First-principles data

Bi2Ga2Al2O9 (space group Pbam)
functional: HSE06@PBE
calculated energy band gap: 3.93 eV

tetragonal ZrO$_{2}$, -3% equibiaxial strain in (001)
functional: PBE0@PBE
calculated minimum vertical band gap: 7.088 eV
experiment: ZrO2 (tetragonal, P42/nmc): smallest direct gap = 5.87 eV (film, nanostructure, 5 nm layers in Al2O3 nanolaminate, Al2O3 absorption subtracted, optical transmission and reflection)

ordered In$_{0.75}$Ga$_{0.25}$P (space group R3m)
functional: r2SCAN
mass per unit volume: 4.590 g/cm³
average nearest-neighbor distance: 2.478 angstrom
cell parameter a: 4.095 angstrom
unit cell dimension c: 40.22 angstrom
average P-site bond length (4 nearest neighbors): 2.510 angstrom

S4 Se4 Sn3 Ti1 (space group P3m1)
functional: PET-MAD-S 1.6+D3(BJ) (machine-learned potential)
remark: without LO-TO splitting
maximum zone-center phonon frequency (no LO-TO splitting): 343 1/cm

Ca2 Li1 O6 Re1 (space group Fm$\bar{3}$m)
functional: HSE06@PBE
calculated energy band gap: 3.28 eV

Co1 Cu2 F1 O2 (space group P$\bar{3}$m1)
functional: PBE+U
maximum local spin moment: 2.590 Bohr magnetons

MnCoSn2O6 (space group R3), -3.6% biaxial strain in the (0001) plane, other dimensions held
functional: PBE
magnetic moment per atom: 0.19 μ_B/atom

ordered GaTe$_{0.75}$Se$_{0.25}$ (space group P3m1), [0001] axis strained uniaxially by +2%
functional: HSE06@PBE
calculated minimum vertical band gap: 1.056 eV

Eu1 Ga1 O3 (space group C2/m)
functional: PBEsol
cell parameter a: 12.90 angstrom
unit cell dimension b: 3.667 angstrom
unit cell dimension c: 5.814 angstrom
mass per unit volume: 6.521 g/cm³
average nearest-neighbor distance: 1.975 angstrom
∠(a, c) of the conventional cell: 93.07 °

MnP-type PtGe (space group Pnma), [010] axis strained uniaxially by -1%
functional: PBE
cell parameter a: 5.854 angstrom
unit cell dimension b: 3.706 angstrom
unit cell dimension c: 6.207 angstrom
mass per unit volume: 13.21 g/cm³
average nearest-neighbor distance: 2.514 angstrom
shortest Pt–neighbor distance in the first coordination shell: 2.514 angstrom
experiment: PtGe (Pnma): a = 5.75, b = 3.72, c = 6.11 Å (powder, X-ray diffraction, on the paper's own axes)

TaNbW2Se8 (space group P-6m2), -0.5% uniaxial strain along [11-20]
functional: r2SCAN+D3(BJ)
unit cell dimension c: 25.92 angstrom
mass per unit volume: 8.297 g/cm³
average nearest-neighbor distance: 2.559 angstrom
shortest Se–neighbor distance in the first coordination shell: 2.542 angstrom
longest center-to-vertex distance in the Se coordination polyhedron: 2.580 angstrom
average transverse strain: 0.097 %

ordered GaSe$_{0.625}$S$_{0.375}$ (space group P3m1)
functional: PBE+D3(BJ)
calculated energy band gap: 0.85 eV